Ba2Nb3O9Pb (P4/mmm), at 5 GPa | PBE | average volume per atom: 13 Å^3/atom
Al2GaN3 (I-4m2) | r2SCAN | computed min. direct gap: 3.891 eV; vs measured: Al2GaN3 (alloy, P63mc): band gap 4.87 eV (film, optical transmittance and reflectance)
La5O9Y (Cm) | WC | computed min. direct gap: 3.906 eV
ScNbC2 (R-3m), +1% biaxial strain in the (0001) plane | PBEsol | average volume per atom: 12 Å^3/atom
Nb5S8, 2D form, +3.2% biaxial strain in its plane | RPBE | work function: 5.9 eV
W3MoSi8 (P2/m) | PBE | density of states within about 0.4 eV of the Fermi energy: 0.133 states/eV per atom
ordered ZnS0.5Te0.5 (P3m1) | PBEsol | B0: 60 GPa
Fe3Si (Fm-3m) | PBEsol | magnetic moment: 1.2 Bohr magnetons per atom; vs measured: saturation moment per atom 1.2 μB (saturation magnetization)
alpha-Mg, +2.25% uniaxial strain along [11-20] | PBEsol | average volume per atom: 23 Å^3/atom; vs measured: unstrained Mg (P63/mmc): volume 23.24 Å³/atom (diffraction)
NiPtTe2 (P-3m1), +1.5% uniaxial strain along [1-100] | LDA | density of states within about 0.2 eV of the Fermi energy: 0.642 states/eV per atom
FeO6RuSb2 (R3) | PET-OMat-S (machine-learned potential) | average volume per atom: 13 Å^3/atom
BrFeNiP (P3m1) | LDA (remark: doubtful: it includes the strain energy of another functional's geometry) | formation energy from the elements: -0.3 eV/atom
ordered Sr0.5Ca0.5HfO3 (Fm-3m) | PBEsol | mass density: 7.102 g/cm³ | ⟨dNN⟩: 2.209 Å | lattice parameter a: 8.159 Å | mean Hf-site bond distance (CN = 6): 2.040 Å
ordered ZrS0.25Se1.5Te0.25 (P3m1), -0.5% biaxial strain in the (0001) plane | GFN1-xTB (tight binding) (remark: doubtful: it relaxed to a cell whose proportions differ from the given one's by over 8%) | computed bandgap: 0.0 eV
Bi2GaO6Sc (R-3), -2% biaxial strain in the (0001) plane | LDA | hole eff. mass (directional harmonic avg.): 1.542 m0
GaN3Sc2 (P-3m1), on the lattice of Sc2AlN3 | PBE (remark: without LO-TO splitting) | maximum zone-center phonon frequency (no LO-TO splitting): 664 cm-1